Simulation summary

Calculations on IrMoSiGe in No. 25 with LAK yield an electronic density of states near the Fermi level (within about 0.4 eV) of 0.490 states/eV per atom.

With DFT (LDA), we obtain for Mo₂WTaS₈ in No. 25 (+0.8% axial strain in the [001] direction) an electronic density of states near the Fermi level (within about 0.4 eV) of 0.221 states/eV per atom.

With rev-vdW-DF2, we obtain for Ga₂B₄N₅P in No. 156 (lattice fixed to that of Al₂B₄N₅P) an electronic density of states near the Fermi level (within about 0.4 eV) of 0.178 states/eV per atom.

Calculations on Ta2Si2CGe3 in Cmm2 (at 8 GPa) with DFT (LDA) yield an electronic density of states near the Fermi level (within about 0.4 eV) of 0.398 states/eV per atom.

Calculations on Co₆YCeB₄ in No. 191 (+3% isotropic strain within the (0001) plane) with DFT-r2SCAN yield an electronic density of states near the Fermi level (within about 0.4 eV) of 0.621 states/eV per atom and a mean in-plane stress σ_∥ (positive = tensile) of 9.522 GPa.

With SCAN, we obtain for Sn₂C in No. 156 an electronic density of states near the Fermi level (within about 0.4 eV) of 0.243 states/eV per atom.

Calculations on WNbO₄ in No. 31 (+1.5% [100]/[001] shear strain) with DFT-PBEsol yield an electronic density of states near the Fermi level (within about 0.4 eV) of 0.416 states/eV per atom, an E_strain of 0.926 meV per atom and a shear stress τ of 1.742 GPa.

Calculations on Au₃PdSr₂Ge₄ in No. 21 with LAK yield an electronic density of states near the Fermi level (within about 0.4 eV) of 0.369 states/eV per atom.

With DFT-PBEsol, we obtain for manganese distannide in No. 70 (remark: not the ground state) an electronic density of states near the Fermi level (within about 0.4 eV) of 0.667 states/eV per atom, a degree of spin polarisation around E_F of -5.33 % and a maximum local spin moment of 2.492 μ_B. In experiments on MnSn2 (CuAl2 (C16) type, I4/mcm), the ordered moment is 2.36 μB (for Mn, 77 K, neutron diffraction).

With DFT-PBEsol, we obtain for Ti₂Ta₂VZrC₆ in No. 156 (-3% isotropic strain within the (0001) plane) an electronic density of states near the Fermi level (within about 0.4 eV) of 0.302 states/eV per atom, an E_strain of 37.37 meV per atom and a mean in-plane stress σ_∥ (positive = tensile) of -19.78 GPa.

With DFT-PBEsol, we obtain for Fe6CuSn4 in R-3m an electronic density of states near the Fermi level (within about 0.4 eV) of 0.648 states/eV per atom, a degree of spin polarisation around E_F of -27.87 % and a maximum local spin moment of 2.143 μ_B.

With PW91, we obtain for Ni₂CoRuSi₈ in No. 99 an electronic density of states near the Fermi level (within about 0.4 eV) of 0.286 states/eV per atom.

With PBE+SOC, we obtain for MnP-type IrSi in Pnma an electronic density of states near the Fermi level (within about 0.4 eV) of 0.363 states/eV per atom.

Calculations on Na₉Si₄ in No. 63 with DFT (LDA) yield an electronic density of states near the Fermi level (within about 0.4 eV) of 0.262 states/eV per atom.

Calculations on W₃NbS₇Se in No. 156 (+1.6% strain along the [11-20] axis, no transverse cell relaxation) with r²SCAN+D3(BJ) yield an electronic density of states near the Fermi level (within about 0.4 eV) of 0.201 states/eV per atom, an E_strain of 3.005 meV per atom and a stress along the uniaxial loading direction (positive for tension) of 3.435 GPa.

Calculations on Ni₉PtFeMn in No. 99 ((110)-plane biaxial strain: -2.4%, cell clamped out of plane) with DFT-PBE yield an electronic density of states near the Fermi level (within about 0.4 eV) of 1.097 states/eV per atom, a degree of spin polarisation around E_F of -30.24 % and a maximum local spin moment of 3.064 μ_B.

Calculations on PbGe₅C₂ in No. 156 with GFN1-xTB (tight binding) yield an electronic density of states near the Fermi level (within about 0.4 eV) of 0.170 states/eV per atom.

With revPBE, we obtain for In in I4/mmm (remark: doubtful: the k-mesh, or the interpolation on it, may be too coarse) an electronic density of states near the Fermi level (within about 0.4 eV) of 0.523 states/eV per atom.

With DFT-PBEsol, we obtain for NbZrN₂ in No. 38 an electronic density of states near the Fermi level (within about 0.4 eV) of 0.378 states/eV per atom and a configurational energy (Pmma ordering taken as zero) of -19.76 meV per atom.

Calculations on manganese diboride in No. 191 (+1.6% isotropic strain within the (0001) plane) with DFT-PBE yield an electronic density of states near the Fermi level (within about 0.4 eV) of 0.247 states/eV per atom and a maximum local spin moment of 2.272 μ_B. Experimentally, unstrained MnB2 (P6/mmm) has an ordered moment of 2.6 μB (for Mn, by neutron diffraction).

Calculations on Pb2Si4C3Ge3 in P3m1 with LAK yield an electronic density of states near the Fermi level (within about 0.4 eV) of 0.174 states/eV per atom.

Calculations on NbTiCrN₃ in No. 164 (+3.6% strain along the [0001] axis, no transverse cell relaxation) with DFT-PBEsol yield an electronic density of states near the Fermi level (within about 0.4 eV) of 0.495 states/eV per atom, a degree of spin polarisation around E_F of 8.96 %, a maximum local spin moment of 2.305 μ_B and a stress along the uniaxial loading direction (positive for tension) of 13.69 GPa.

Calculations on TaScSbP in No. 187 (ordering with P-6m2 symmetry, 30% of pairs unlike) with DFT-PBE yield an electronic density of states near the Fermi level (within about 0.4 eV) of 0.400 states/eV per atom.

Calculations on Sn4Si4C5Ge3 in Pm (-2.25% biaxial strain in the (100) plane, other dimensions held) with DFT (LDA) yield an electronic density of states near the Fermi level (within about 0.4 eV) of 0.141 states/eV per atom.